Calculated properties

* HfTe in P-6m2: LDA minimum optical phonon frequency ω<sub>min</sub> at the Γ point (imaginary modes negative) 185.1 cm⁻¹
* MoMn<sub>2</sub>Si in Fm-3m: PBEsol formation energy per atom -0.4 eV atom⁻¹
* NaMg<sub>2</sub>InS<sub>4</sub> in I-42m: PET-OMAD-S (machine-learned potential) cell volume per atom 24 Å3/atom
* Au<sub>8</sub>Sn in I4/mmm: HSE03 cell volume per atom 18 Å3/atom
* TiNbAl<sub>2</sub> in Pmn2<sub>1</sub>: r²SCAN-L density of electronic states g(E) within roughly 0.4 eV on either side of the Fermi level 0.646 states/eV per atom, mixing energy relative to TiAl and NbAl in the Pnma structure -8.220 meV per atom
* Li<sub>4</sub>HF<sub>3</sub> in Pm-3m: TM effective mass of electrons 1.26 mₑ
* KAuTe in F-43m: optB88-vdW cell volume per atom 31 Å3/atom [observed: KAuTe (P63/mmc): volume = 30.36 Å³/atom (diffraction)]
* TiV in Imma: PBEsol+DMFT computed E<sub>gap</sub> 0.0 eV
* SrAg4 in I4/mmm: r2SCAN cell volume per atom 22 Å3/atom
* Ta2CrIr in P4/mmm, at 16 GPa: HSE06 density of electronic states g(E) within roughly 0.2 eV on either side of the Fermi level 0.440 states/eV per atom, average Fermi velocity 4.597 10⁵ m/s
* Pd<sub>3</sub>PtAg<sub>2</sub>S<sub>6</sub> in P-3m1: HSE06 mass density 6.763 g/cm3, average distance from each atom to its closest neighbor 2.417 Å, unit-cell parameter a 6.995 Å, lattice parameter c 5.344 Å, average distance from Pd to its 4 nearest neighbors 2.320 Å, average distance from Pt to its 4 nearest neighbors 2.397 Å
* Pt<sub>3</sub>GeSi<sub>2</sub> in Cm: PBEsol (remark: doubtful: it relaxed to a cell whose proportions differ from the given one's by over 8%) compression modulus 139 GPa
* Cu<sub>2</sub>InGaTe<sub>4</sub> in I-42m: N12 C<sub>44</sub> 31.13 GPa, ν<sub>VRH</sub> 0.297, polycrystalline P-wave velocity 3.638 km s⁻¹, aggregate shear-wave velocity V<sub>S</sub> 1.956 km s⁻¹, elastic Debye temperature θ<sub>D</sub> 213.0 K
* Zr<sub>4</sub>TiCu in P4/mmm: optB88-vdW formation energy per atom 0.0 eV atom⁻¹
* bismuth(III) sulfide in R-3m: HSE06+D3 computed minimum vertical band gap 1.447 eV [observed: Bi2S3 (Pnma): smallest direct gap = 1.7 eV (electrodeposited film)]
* ordered ZnS<sub>0.4</sub>Se<sub>0.6</sub> in R3m: r2SCAN (remark: without LO-TO splitting) maximum zone-center phonon frequency (no LO-TO splitting) 331 cm⁻¹
* TiNbVW in F-43m, -1.5% biaxial strain parallel to (001): HSE06 (remark: without LO-TO splitting) maximum zone-center phonon frequency (no LO-TO splitting) 235 cm⁻¹
* MgZn4SeTe4 in Imm2: r2SCAN minimum optical phonon frequency ω<sub>min</sub> at the Γ point (imaginary modes negative) 42.22 cm⁻¹, average high-frequency dielectric constant 6.955, mean long-wavelength refractive index 2.637
* Ba<sub>2</sub>ZrPdO<sub>6</sub> in Fm-3m: HSE06 polycrystalline shear modulus in the Voigt-Reuss-Hill approximation 102.7 GPa, Hill-averaged Young's modulus 256.3 GPa, C<sub>11</sub> 329.6 GPa, C<sub>12</sub> 89.96 GPa, C<sub>44</sub> 92.59 GPa, ν<sub>VRH</sub> 0.248
* Hg2ZnSSe2 in P3m1: r2SCAN minimum optical phonon frequency ω<sub>min</sub> at the Γ point (imaginary modes negative) 14.33 cm⁻¹
* hafnium disulphide in Fd-3m: r²SCAN+D3(BJ) mass density 5.935 g/cm3, average distance from each atom to its closest neighbor 2.542 Å, unit-cell parameter a 10.28 Å, minimum distance from Hf to any other atom 2.542 Å [observed: HfS2 (hexagonal, P-3m1): density = 6.03 g/cm³ (theoretical density)]
* CrMn<sub>2</sub>Si in Fm-3m: PBEsol+DMFT computed E<sub>gap</sub> 0.0 eV
* YGaN<sub>2</sub> in P-4m2: PBEsol cell volume per atom 14 Å3/atom
* CsScBiH in P3m1: PBEsol polycrystalline shear modulus in the Voigt-Reuss-Hill approximation 6.91 GPa, Hill-averaged Young's modulus 18.48 GPa, C<sub>11</sub> 36.10 GPa, C<sub>12</sub> 22.87 GPa, C<sub>13</sub> 12.15 GPa
* NaICl<sub>2</sub> in C2/c, (001)-plane biaxial strain: +2%, cell clamped out of plane: PBEsol computed minimum vertical band gap 1.608 eV
* BaCa<sub>3</sub>MgTe<sub>5</sub> in Cm: PET-OMAD-S+D3(BJ) (machine-learned potential) polycrystalline shear modulus in the Voigt-Reuss-Hill approximation 25.38 GPa, Hill-averaged Young's modulus 63.33 GPa, ν<sub>VRH</sub> 0.247, polycrystalline P-wave velocity 3.884 km s⁻¹, aggregate shear-wave velocity V<sub>S</sub> 2.251 km s⁻¹, elastic Debye temperature θ<sub>D</sub> 238.1 K
* MgZnSb2O7 in C2: PBEsol+D3(BJ) (remark: doubtful: it includes the strain energy of another functional's geometry) mixing energy relative to Mg<sub>2</sub>Sb<sub>2</sub>O<sub>7</sub> and Zn<sub>2</sub>Sb<sub>2</sub>O<sub>7</sub> in the C2/m structure 1.343 meV per atom
* MoNi in Pmma: r2SCAN cell volume per atom 13 Å3/atom
* BeZnS<sub>2</sub> in I-42d: DD-r²SCANH computed minimum vertical band gap 4.617 eV
* NiGeO<sub>3</sub> in R3c, cell parameters taken from NiSnO<sub>3</sub>: PBEsol (remark: without LO-TO splitting) maximum zone-center phonon frequency (no LO-TO splitting) 530 cm⁻¹
* phosphorus(V) fluoride in P6<sub>3</sub>/mmc, at 1.5 GPa: HSE06+D3 (remark: doubtful: two programs disagree under rVV10) cell volume per atom 12 Å3/atom
* PbBi<sub>2</sub>HfO<sub>6</sub> in R3: MS-PBEl cell volume per atom 16 Å3/atom